We ran DFT-PBEsol on monoclinic Pt$_{3}$NiGeSi$_{3}$ in Pm, No. 6 (+0.75% shear strain between [001] and [010]) and found that its DOS within ~0.2 eV of E$_{F}$ is 0.281 states/eV per atom, its energy difference ΔE with respect to the unstrained lattice is 0.213 meV/atom and its shearing stress is 0.620 GPa.
We ran DFT-PBE on monoclinic In$_{2}$AlGaP$_{4}$ in Pm, No. 6 and found that its mass density is 3.982 g/cm3, its mean NN distance is 2.426 Å, its unit cell dimension a is 6.621 Å, its cell length b is 4.038 Å, its c is 7.022 Å and its angle β between the conventional lattice vectors a and c is 90.10 °.
We ran DFT-PBE on tetragonal magnesium titanium trioxide (MgTiO$_{3}$) in P4mm, No. 99 and found that its ΔH$_{f}$ is -2.8 eV/atom. As measured, MgTiO3 (geikielite, R-3) has a formation enthalpy of -1572.6 kJ/mol (298.15 K).
When cubic K$_{8}$SeO$_{3}$ in Pm-3m, No. 221 is calculated with PBE+D3(BJ), the ΔH$_{f}$ is -1.1 eV/atom.
When BaSrPdO3 in Imm2 (at 3 GPa) is calculated with DFT-PBEsol, the longest Ba–neighbour distance in the first coordination sphere is 2.770 Å and the volumetric strain is -2.746 %.
We ran SCAN on Ta5HfC3Si3 in Cm (remark: doubtful: it includes the strain energy of another functional's geometry) and found that its ΔH$_{f}$ is -0.4 eV/atom.
We ran DFT-PBEsol on cubic VNiSi in F-43m, No. 216 and found that its mass density is 5.744 g/cm3, its mean NN distance is 2.347 Å, its unit cell dimension a is 5.420 Å and its average distance from the Si site to its 4 nearest neighbors is 2.347 Å.
When Sc4Al3N7 in Immm (+1.2% biaxial strain in the (001) plane) is calculated with DFT-PBEsol, the longest Al–neighbour distance in the first coordination sphere is 2.211 Å and the lattice strain perpendicular to the (001) planes is -0.483 %.
When RhCo in Pm-3m is calculated with DFT-PBE (remark: without LO-TO splitting), the highest phonon wavenumber at q = 0 (without LO–TO splitting) is 186 cm-1.
We ran DFT-PBEsol on C54-titanium disilicide (+0.75% uniaxial strain along [010]) and found that its DOS within ~0.2 eV of E$_{F}$ is 0.365 states/eV per atom, its energy difference ΔE with respect to the unstrained lattice is 0.729 meV/atom and its uniaxial stress (+ tensile, − compressive) is 2.483 GPa.
When tetragonal Tl$_{2}$Te$_{5}$ in I4/m, No. 87 is calculated with LAK (remark: doubtful), the electron band mass is 0.19 m_e.
We ran PET-OMat-S+D3(BJ) (machine-learned potential) on Sr3SSe2 in P-6m2 and found that its volume is 29 Å3/atom.
We ran PBE+D3(BJ) on In8Se7S in P3m1 (+2.25% shear strain between [11-20] and [0001]) and found that its directionally averaged hole effective mass (harmonic mean) is 0.110 m_e, its energy difference ΔE with respect to the unstrained lattice is 0.465 meV/atom and its shearing stress is 0.228 GPa.
When trigonal ordered W$_{0.25}$Mo$_{0.75}$N in P-3m1, No. 164 is calculated with DFT-r2SCAN, the volume is 10 Å3/atom.
When 4H-SiC in P63mc (+1.5% biaxial strain in the (0001) plane, other dimensions held) is calculated with DFT-PBE, the mean NN distance is 1.908 Å, the shortest C–X distance (X in the first shell) is 1.905 Å and the longest C–neighbour distance in the first coordination sphere is 1.919 Å.
We ran WC on trigonal AgCuSnBi in P3m1, No. 156 and found that its DOS within ~0.2 eV of E$_{F}$ is 0.404 states/eV per atom and its avg. Fermi velocity v$_{F}$ is 8.155 10⁵ m/s.
We ran DFT-PBE on rhombohedral V$_{3}$NiSi$_{4}$ in R3, No. 146 and found that its calculated bandgap is 0.0 eV.
When trigonal CoAgCu in P3m1, No. 156 (+4.5% shear strain between [11-20] and [0001]) is calculated with AM05, the DOS within ~0.4 eV of E$_{F}$ is 0.870 states/eV per atom and the maximum local spin moment is 1.617 μB.
We ran PBE+D3 on hexagonal rubidium graphite (RbC$_{8}$) in P6/mmm, No. 191 (remark: without LO-TO splitting) and found that its highest phonon wavenumber at q = 0 (without LO–TO splitting) is 1349 cm-1. Measurements on RbC8 (Fddd) find a highest zone-centre phonon of 1490 cm⁻¹ (4 K, Raman).
We ran DFT-PBEsol on Hg2SeTe in P-4m2 (remark: without LO-TO splitting) and found that its highest phonon wavenumber at q = 0 (without LO–TO splitting) is 149 cm-1.
When Ca3BiNiO6 in C2/c is calculated with PBE+U, the unit cell dimension a is 9.975 Å, the cell length b is 9.678 Å, the c is 6.735 Å and the angle β between the conventional lattice vectors a and c is 95.50 °.
When HfVO4 in P21/c (+1.6% uniaxial strain along [010]) is calculated with MACE-MPA-0 (machine-learned potential), the energy difference ΔE with respect to the unstrained lattice is 1.312 meV/atom and the uniaxial stress (+ tensile, − compressive) is 2.306 GPa.
When PbTi2SnO6 in P4mm is calculated with DFT-HSE06, the calculated direct band gap is 3.056 eV.
We ran DFT (LDA) on rhombohedral AuVO$_{2}$ in R-3m, No. 166 (remark: doubtful: it relaxed to a cell whose proportions differ from the given one's by over 8%) and found that its DOS within ~0.2 eV of E$_{F}$ is 0.626 states/eV per atom, its avg. Fermi velocity v$_{F}$ is 3.021 10⁵ m/s, its spin polarization ratio near the Fermi energy is 18.73 % and its maximum local spin moment is 0.414 μB.